Computed values

yttrium aluminum nitride (Y₉Al₃N₂) (P3̄m1, no. 164) by DFT (r2SCAN) => density of states within about 0.4 eV of the Fermi level 0.676 states/eV per atom
intermetallic Pd₄Au₃Sn (I4/mmm, no. 139) by DFT-PBEsol => density of states within about 0.2 eV of the Fermi level 0.374 states/eV per atom, shear modulus (Hill average) 43.85 GPa, Young's modulus (Hill average) 121.6 GPa, elastic constant C11 233.4 GPa, elastic constant C12 130.3 GPa, elastic constant C13 170.8 GPa
Si₃As₄ (P4̄3m, no. 215) by mBJ => theoretical widest gap near the Fermi level 0.816 eV, theoretical gap between filled and empty levels 0.816 eV
intermetallic SrMg₄Ga₂ (Cmmm, no. 65), neutral boron interstitial defect, 42 atoms/cell by DFT (r2SCAN) => density of states within about 0.4 eV of the Fermi level 0.369 states/eV per atom
(112̄0)-oriented intermetallic Au₃Cu surface (R3̄m, no. 166), 5.7 Å thick layer by hybrid DFT (HSE06) (remark: doubtful: it includes the strain energy of another functional's geometry) => surface energy 1.1 J/m2
Cd₂Zn₅S₆Te (R3m, no. 160), neutral copper interstitial defect, 42-atom supercell, referenced to the pure elements by MACE-MPA-0 (machine-learned potential) => defect formation energy 1.2 eV
Nb2PtAl3 (P63/mmc) by r²SCAN+SOC => density of states within about 0.4 eV of the Fermi level 0.393 states/eV per atom
Y2SSe2 (C2/m) by hybrid DFT (HSE06) => lattice constant a 6.942 Å, lattice constant b 12.17 Å, lattice constant c 6.855 Å, density 4.415 g/cm³, mean distance to the nearest neighbour 2.772 Å, β of the conventional cell 107.2 °
plutonium platinum silicide (PuPt₂Si₂) (P4/nmm, no. 129), (100) slab, 8.4 Å thick layer by DFT (r2SCAN) (remark: not the ground state) => net moment 1.0 μB/atom
Cu₂ZnSnSe₄ (CZTSe) (Fmm2, no. 42) by AK13 => theoretical band gap 0.3 eV; vs experiment: Cu2ZnSnSe4 (I-4): band gap = 0.98 eV (powder, diffuse reflectance)
potassium thallium bromide (K₂TlBr₃) (Immm, no. 71), (100) slab, 9.3 Å thick layer by hybrid DFT (HSE06) => theoretical band gap 4.4 eV
(112̄0)-oriented CaLaAsSe surface (R3m, no. 160), 10.7 Å thick layer by DFT-PBEsol => surface energy 1.0 J/m2
K2CdSnS4 (I-4), (100) surface, 14.5 Å film by HISS => theoretical smallest direct gap 3.352 eV
GeNO2 (Pm), As substituting for Ge (site 2 of 2), 1 in 8 by HISS => theoretical widest gap near the Fermi level 2.901 eV, theoretical gap between filled and empty levels 2.229 eV, net spin moment of the cell 1 μB, largest spin moment on one atom 0.211 μB
(100)-oriented ordered YAs₀.₂Sb₀.₈ surface (I4/mmm, no. 139), 4.3 Å thick layer by HSE12 => theoretical band gap 1.3 eV
nickel zirconium germanide (Ni₂Zr₃Ge₄) (C2/m, no. 12), neutral vacant germanium site (3-fold site), 27-atom supercell, referenced to the pure elements by hybrid DFT (HSE06) (remark: doubtful: it includes the strain energy of another functional's geometry) => defect formation energy 2.9 eV
hafnium nickel germanide (HfNiGe) (Pnma, no. 62), (100) slab, 9.7 Å thick layer by SG4 => work function 4.5 eV
SbSeCl (C2/m), sheet, 2 layers by DFT (LDA) => theoretical band gap 1.0 eV
MoVS₃Se (Pmm2, no. 25), phosphorus at the sulfur position (site 2 of 3), 1 of 12 replaced by MGGAC => density of states within about 0.4 eV of the Fermi level 0.410 states/eV per atom
BaMn₂PAs (I4mm, no. 107) by DFT-PBEsol => energy of formation -0.7 eV/atom
rhodium platinum silicide (RhPtSi) (F4̄3m, no. 216), neutral platinum antisite on the rhodium site, 48-atom supercell, referenced to the pure elements by DFT (LDA) => defect formation energy -0.1 eV
(101̄0)-oriented intermetallic Y₂ZrRh₃ surface (P3̄m1, no. 164), 8.2 Å thick layer by DFT (r2SCAN) => density of states within about 0.2 eV of the Fermi level 0.498 states/eV per atom
beta-cobalt(II) sulfate, neutral vacant sulfur site, 48 atoms/cell by hybrid DFT (HSE06) (remark: not the ground state; doubtful) => theoretical widest gap near the Fermi level 1.245 eV, theoretical gap between filled and empty levels 1.245 eV, net spin moment of the cell 24 μB, largest spin moment on one atom 2.769 μB
Al₂B₆P₂Sb₅As (Cm, no. 8) by DFT-PBEsol => density of states within about 0.4 eV of the Fermi level 0.153 states/eV per atom